LaMnTiSn2 (space group I-4m2, tetragonal) by r2SCAN (remark: doubtful) → heat of formation -0.5 eV per atom
CaPdO3 (space group P63/mmc) by PBEsol → theoretical E_g 1.1 eV
Y3Sc3Ga2N8 (space group R3m, rhombohedral) by HISS+SOC → theoretical lowest direct bandgap 2.493 eV, hole eff. mass (directional harmonic avg.) 0.585 m_0
Xe (space group Im-3m, cubic) by r²SCAN+D3(BJ) → theoretical lowest direct bandgap 6.929 eV; vs experiment: Xe (Fm-3m): band gap = 9.28 eV (experimental value quoted from Haensel et al.)
Ba3As2O8 (space group R-3m, rhombohedral) by r2SCAN (remark: doubtful: two programs disagree under PBEsol) → hole eff. mass (directional harmonic avg.) 2.324 m_0
rorisite (CaFCl) by r2SCAN → volume per atom 17 Å3/atom; vs experiment: volume = 17.23 Å³/atom (diffraction)
Y3Co2Sn3 (space group C2/m) by MS1 (remark: doubtful: it includes the strain energy of another functional's geometry) → heat of formation -0.6 eV per atom
Sc3As2Se (space group P-3m1, trigonal) by HSE03 → electronic DOS in a window of about ±0.2 eV centered on the Fermi energy 0.248 states/eV per atom
In3AlP3As (space group P3m1, trigonal), ε_biax = -0.75% in the (0001) plane by DD-r²SCANH → theoretical E_g 1.5 eV
Rb2LiRhF6 (space group Fm-3m, cubic) by HSE06 → strong-absorption onset (α = 10 μm⁻¹) 7.420 eV, reflectance R at λ = 589 nm 4.581 %, n(589 nm) 1.545, extinction coefficient at 589 nm 0.000, n(193 nm) 1.756, extinction coefficient at 193 nm 0.000
orthorhombic InVO4, ε_biax = +2% in the (001) plane by r²SCAN+rVV10 → theoretical lowest direct bandgap 3.653 eV
Sc6AlGaO (space group I-4m2, tetragonal) by HSE03+SOC → theoretical E_g 0.0 eV